DFT results

According to rVV10, Ta2Sn2S7Se (P3m1) has a N(E) within ~0.4 eV of EF of 0.349 states/eV per atom.
According to PBEsol, PbSi7 (Cmm2) has an atomic volume of 23.3 Å³/atom.
According to PBEsol, SrCa2Mg6N6 (P-31m) has a direction-averaged hole mass mh (harmonic mean) of 0.475 m0, an isotropic shear modulus μ (Hill approximation) of 76.17 GPa, a Young's modulus (Voigt–Reuss–Hill average) of 184.0 GPa, a highest Gamma-point phonon wavenumber of the calculated cell of 536.4 cm^-1, a mixing enthalpy with respect to P-3m1 SrMg2N2 and P-3m1 CaMg2N2 of 8.605 meV per atom and a Hill-averaged Poisson ratio of 0.208.
According to PBEsol, LaCuAgGe2 (I-4m2) has a N(E) within ~0.2 eV of EF of 0.267 states/eV per atom, an isotropic shear modulus μ (Hill approximation) of 53.96 GPa, a Young's modulus (Voigt–Reuss–Hill average) of 137.1 GPa, a single-crystal elastic constant C11 of 167.7 GPa, a single-crystal elastic constant C12 of 53.60 GPa and a single-crystal elastic constant C13 of 73.65 GPa.
According to HSE06, AgAuCuSbS4 (P222) has an atomic volume of 30.0 Å³/atom.
At the PBEsol level, Sc2BaSnO6 (R3) shows a single-crystal elastic constant C33 of 209.8 GPa, a single-crystal elastic constant C44 of 54.35 GPa, a Hill-averaged Poisson ratio of 0.300, a vL (polycrystal) of 6.394 km/s, a transverse sound velocity vt of the polycrystalline aggregate of 3.417 km/s and a Debye temperature from elastic wave velocities of 480.6 K.
According to r2SCAN, ordered Mg0.5Zn0.5Te (P-4m2) (remark: without LO-TO splitting) has a highest phonon wavenumber at q = 0 (without LO–TO splitting) of 301 cm^-1.
At the r2SCAN level, RbCdBiI6 (P312) (at 4.5 GPa) shows an a of 7.574 angstrom, a c-axis length of 6.973 angstrom, a volumetric mass density of 5.601 g/cm³, a mean nearest-neighbor separation of 2.973 angstrom, a shortest center-to-vertex distance in the Cd coordination polyhedron of 2.918 angstrom and a longest Cd–neighbour distance in the first coordination sphere of 2.918 angstrom.
When CaAl2SiGeO8 (phase not stated) is measured, the refractive index is 1.615 (at 589 nm, greatest principal value). According to LDA, CaAl2SiGeO8 (P3) has an average high-frequency dielectric constant of 2.768, a static refractive index n(0) averaged over directions of 1.664 and an optical anisotropy Δn (ne − no) of 0.001.
At the r2SCAN+SOC level, GaAl4N2Sb3 (I-4m2) shows a N(E) within ~0.2 eV of EF of 0.345 states/eV per atom.
According to HSE06, PdNi2AgIn2 (Cmmm) has an E_form of -0.10 eV atom⁻¹.
According to PET-OMat-S (machine-learned potential), Sr2MgBi2 (Cmc21) (remark: without LO-TO splitting) has a highest phonon wavenumber at q = 0 (without LO–TO splitting) of 219 cm^-1.
At the r2SCAN level, CaAl2Te2Se2 (Pnc2) (remark: without LO-TO splitting) shows a highest phonon wavenumber at q = 0 (without LO–TO splitting) of 412 cm^-1.
According to SevenNet-l3i5 (machine-learned potential), Ga5In2As4Sb3 (R3m) has a bulk modulus K of 43 GPa.
According to PBEsol, In2AlGaP2Sb2 (Cm) (-0.8% biaxial strain in the (010) plane) (remark: without LO-TO splitting) has a highest phonon wavenumber at q = 0 (without LO–TO splitting) of 370 cm^-1.
Measurements on MgTiO3 (R-3) find a bulk modulus of 161 GPa (single crystal, high-pressure single-crystal X-ray diffraction). According to r2SCAN, ilmenite MgTiO3 has a bulk modulus K of 183 GPa.
According to BEEF-vdW, LaLuInF7 (Amm2) (remark: doubtful) has a direction-averaged hole mass mh (harmonic mean) of 5.034 m0.
According to PBEsol, V3Mo (Cmcm) has a bulk modulus K of 218 GPa.
At the HSE06 level, HfNiBi (F-43m) (+1.5% biaxial strain in the (110) plane) shows a theoretical bandgap of 0.00 eV.
At the rev-vdW-DF2 level, BaSr2Mg2As4 (C2/m) shows a theoretical bandgap of 0.00 eV.
At the PBEsol level, Ag4Al (Immm) shows a lowest q = 0 optical phonon frequency ν_opt (minus sign if imaginary) of 61.33 cm^-1.
At the PBEsol level, NbPt2 (Immm) (+1.5% shear strain between [100] and [001]) shows a N(E) within ~0.2 eV of EF of 0.532 states/eV per atom, an average electron speed at the Fermi level of 6.270 10⁵ m/s, an E_strain of 0.897 meV per atom and a shear stress of 1.242 GPa.
According to PBEsol, TaRhNi4 (F-43m) (+0.75% biaxial strain in the (001) plane) has an atomic volume of 11.9 Å³/atom.
According to BEEF-vdW, Ga3Al4P6Bi (R3m) has a N(E) within ~0.4 eV of EF of 0.102 states/eV per atom.